First-principles data

formula, symmetry, system, functional, remark, result, expt.
V2Pt3S4Se6, "P3m1, no. 156", "+1.5% biaxial strain in the (0001) plane, other dimensions held", HSE06+D3(BJ), -, largest spin moment on one atom 1.389 μB, -
LiY2RuO6, "C2/m, no. 12", at 20 GPa, HSE06 hybrid DFT, -, largest spin moment on one atom 2.095 μB, -
Mg2NiO3, Immm, -, HSE06 hybrid DFT, -, largest spin moment on one atom 1.682 μB, -
rubidium hexafluorouranate(IV) (Rb2UF6), "P-62m, no. 189", -, BEEF-vdW, -, largest spin moment on one atom 1.976 μB, -
MoAgCl6, "R-3, no. 148", -1% uniaxial strain along [1-100], HISS, -, largest spin moment on one atom 0.807 μB, -
manganese tellurite (MnTeO3), "P21/c, no. 14", -, HSE06 hybrid DFT, not the ground state, largest spin moment on one atom 4.559 μB, -
iron (Fe), "Fm-3m, no. 225", +1% uniaxial strain along [111], GGA-PBEsol, doubtful, largest spin moment on one atom 0.430 μB; energy relative to the unstrained cell 1.705 meV/atom, "unstrained Fe (γ (fcc), Fm-3m): ordered moment = 0.7 μB (for Fe, approximate, metastable γ-Fe at low temperature)"
cesium cobalt trichloride (CsCoCl3), "P63/mmc, no. 194", +1.5% biaxial strain in the (0001) plane, HSE03, -, largest spin moment on one atom 2.666 μB, "unstrained CsCoCl3 (P63/mmc): ordered moment = 3.11 μB (single crystal, for Co, neutron diffraction)"
Mn2Co3NiAu2N, Fmm2, -2.25% biaxial strain in the (001) plane, HSEsol, -, largest spin moment on one atom 3.583 μB, -
CoRhF6, "R-3, no. 148", -, HSE06 hybrid DFT, -, largest spin moment on one atom 2.814 μB, -
Na3Mn2BiO6, "C2, no. 5", -, GGA-PBEsol, -, largest spin moment on one atom 3.467 μB, -
Mg2Sc2MnS6, "C2/m, no. 12", -, HSE06 hybrid DFT, -, largest spin moment on one atom 4.491 μB, -
BaVO2H, "P4/mmm, no. 123", -, LAK, -, largest spin moment on one atom 1.735 μB, -
neptunium trichloride (NpCl3), "P63/m, no. 176", -, MS0, -, largest spin moment on one atom 3.972 μB, -
Sc5Co4Sb, P4/mmm, spins alternating (110) planes, GGA-PBEsol, doubtful, largest spin moment on one atom 0.269 μB, -
TlCdCrCl6, P312, -, rMS-RPBEl, -, largest spin moment on one atom 2.911 μB, -